{"compound": "rhombohedral Sr₂AuCu", "space_group": "R3m, no. 160", "method": "MACE-MPA-0 (machine-learned potential)", "lowest optical phonon at the zone centre (negative if imaginary) [cm⁻¹]": 71.23}
{"compound": "Ga2TeSe", "space_group": "R3m", "system": "+3% biaxial strain in the (0001) plane, other dimensions held", "method": "r2SCAN+D3(BJ)", "energy relative to the unstrained cell [meV/atom]": 15.50, "mean in-plane stress, positive in tension [GPa]": 2.918}
{"compound": "monoclinic Ca₂AlSbO₆", "space_group": "C2/m, no. 12", "method": "r2SCAN", "calculated band gap [eV]": 3.96}
{"compound": "tetragonal SrHf₂Pt₂", "space_group": "I4/mmm, no. 139", "method": "PBEsol", "volume [Å³/atom]": 22.8}
{"compound": "monoclinic Ca₂Sb₂O₇", "space_group": "C2/m, no. 12", "method": "PBEsol", "lowest optical phonon at the zone centre (negative if imaginary) [cm⁻¹]": 81.39}
{"compound": "LaScPt2Zn", "space_group": "I-4m2", "system": "+3% biaxial strain in the (001) plane", "method": "AM05", "density of states within about 0.2 eV of the Fermi level [states/eV per atom]": 0.748, "energy relative to the unstrained cell [meV/atom]": 13.13, "mean in-plane stress, positive in tension [GPa]": 3.343}
{"compound": "tetragonal Ba₄LiZn", "space_group": "P4/mmm, no. 123", "method": "optPBE-vdW", "density of states within about 0.2 eV of the Fermi level [states/eV per atom]": 1.246}
{"compound": "monoclinic In₃AlP₄", "space_group": "Pm, no. 6", "method": "PBEsol", "volume [Å³/atom]": 24.0}
{"compound": "Ti2TaWN4", "space_group": "I4/mmm", "method": "PBEsol", "density of states within about 0.2 eV of the Fermi level [states/eV per atom]": 0.466, "shear modulus (Hill average) [GPa]": 160.0, "Young's modulus (Hill average) [GPa]": 415.0, "elastic constant C11 [GPa]": 737.1, "elastic constant C12 [GPa]": 137.0, "elastic constant C13 [GPa]": 137.4}
{"compound": "trigonal Ti₂Si₃C₅", "space_group": "P3m1, no. 156", "method": "PBEsol", "volume [Å³/atom]": 11.3}
{"compound": "trigonal Cs₂BaMnBr₆", "space_group": "P3̄m1, no. 164", "system": "cell parameters taken from Cs₂SrMnBr₆", "method": "r2SCAN+rVV10", "largest spin moment on one atom [μB]": 4.600}
{"compound": "monoclinic Bi₄SOSe₂Cl₄", "space_group": "Cm, no. 8", "system": "+4.5% [001] uniaxial strain, lateral dimensions fixed", "method": "r2SCAN+D3(BJ)", "energy relative to the unstrained cell [meV/atom]": 4.298, "uniaxial stress, positive in tension [GPa]": 1.063}
{"compound": "monoclinic Li₅TaO₅", "space_group": "C2/m, no. 12", "method": "HSE06", "density [g/cm³]": 4.620, "mean distance to the nearest neighbour [Å]": 1.953, "lattice constant a [Å]": 9.728, "lattice constant b [Å]": 3.984, "lattice constant c [Å]": 5.789, "β of the conventional cell [°]": 108.7}
{"compound": "orthorhombic Pb₄SnS₃Se₂", "space_group": "Imm2, no. 44", "system": "-2% equibiaxial strain in (100)", "method": "PBEsol", "energy relative to the unstrained cell [meV/atom]": 7.338, "mean in-plane stress, positive in tension [GPa]": -2.290}
{"compound": "monoclinic SnSi₃Ge₆", "space_group": "Cm, no. 8", "system": "4 GPa", "method": "r2SCAN", "volume [Å³/atom]": 21.9}
{"compound": "trigonal Pd₉Ag₂Au", "space_group": "P3̄m1, no. 164", "method": "LDA", "remark": "doubtful: it includes the strain energy of another functional's geometry", "formation energy [eV/atom]": -0.01}
{"compound": "monoclinic MgVO₂", "space_group": "C2/m, no. 12", "system": "ε_[100] = +2%, uniaxial", "method": "HSE06", "longest distance from Mg to its first shell of neighbours [Å]": 2.104, "mean transverse strain [%]": -0.416}
{"compound": "monoclinic La₂In₂TeSe₃", "space_group": "Pm, no. 6", "method": "optPBE-vdW", "remark": "without LO-TO splitting", "highest zone-center phonon frequency [cm-1]": 171}
{"compound": "orthorhombic AgGaSTe", "space_group": "I2₁2₁2₁, no. 24", "method": "PBEsol", "remark": "doubtful", "hole mass (harmonic mean over directions) [m_e]": 0.169}
{"compound": "monoclinic RhTeS₂", "space_group": "C2/m, no. 12", "method": "N12", "density of states within about 0.2 eV of the Fermi level [states/eV per atom]": 0.306, "mean Fermi velocity [10⁵ m/s]": 5.983, "shear modulus (Hill average) [GPa]": 14.56, "Young's modulus (Hill average) [GPa]": 41.60, "Poisson's ratio (Hill average)": 0.428, "longitudinal speed of sound in a polycrystal [km/s]": 4.406}
{"compound": "orthorhombic TiPt₅", "space_group": "Cmmm, no. 65", "method": "PBEsol", "volume [Å³/atom]": 14.9}
{"compound": "tetragonal HgZnTe₂", "space_group": "I4̄2d, no. 122", "system": "3 GPa", "method": "r2SCAN", "remark": "without LO-TO splitting", "highest zone-center phonon frequency [cm-1]": 200}
{"compound": "trigonal Cu₂Ag", "space_group": "P3̄m1, no. 164", "method": "r2SCAN+SOC", "calculated band gap [eV]": 0.00}
{"compound": "Rh3Cu6InSn2", "space_group": "C2/m", "system": "+3% shear strain between [010] and [100]", "method": "HSE06", "calculated band gap [eV]": 0.00}
{"compound": "orthorhombic ZnHgSTe", "space_group": "Pmm2, no. 25", "method": "r2SCAN+SOC", "formation energy [eV/atom]": -0.48}
{"compound": "CsMgAgS2", "space_group": "Cmme", "system": "+1.5% biaxial strain in the (010) plane", "method": "HSE06", "longest distance from S to its first shell of neighbours [Å]": 2.477, "strain normal to the (010) plane [%]": -0.872}
{"compound": "orthorhombic Cs₂CdS₂", "space_group": "Ibam, no. 72", "method": "LC-ωPBE+SOC", "calculated band gap [eV]": 8.21}
{"compound": "rhombohedral CsKS", "space_group": "R3̄m, no. 166", "method": "PET-OMAD-S (machine-learned potential)", "volume [Å³/atom]": 37.9}
{"compound": "tetragonal Rh₂PdAuNi₄Ge₄", "space_group": "I4mm, no. 107", "system": "+0.8% equibiaxial strain in (001)", "method": "r2SCAN+SOC", "volume [Å³/atom]": 13.5}
{"compound": "cubic Co₂Si", "space_group": "Fm3̄m, no. 225", "system": "+1% equibiaxial strain in (001)", "method": "PBEsol+DMFT", "largest lasting moment of a d shell in the paramagnet [μB]": 0.280, "largest instantaneous moment of a d shell [μB]": 1.393, "mass enhancement of the quasiparticles": 1.555}
{"compound": "wurtzite BP", "space_group": "P6₃mc, no. 186", "system": "ε_[112̄0] = +1.6%, uniaxial", "method": "GFN1-xTB (tight binding)", "remark": "without LO-TO splitting", "highest zone-center phonon frequency [cm-1]": 783, "measured": "unstrained BP (zinc blende, F-43m): highest zone-centre phonon = 794 cm⁻¹ (300 K, Raman scattering)"}
{"compound": "ScGa5N6", "space_group": "P-4m2", "method": "PBEsol", "lowest optical phonon at the zone centre (negative if imaginary) [cm⁻¹]": 86.94, "mean lattice thermal conductivity at 300 K [W/(m K)]": 72.60, "lattice thermal conductivity across the c axis at 300 K [W/(m K)]": 89.41, "lattice thermal conductivity along the c axis at 300 K [W/(m K)]": 38.99, "mean lattice thermal conductivity at 300 K with a single isotope of each element [W/(m K)]": 80.39, "mean electronic relative permittivity": 6.220}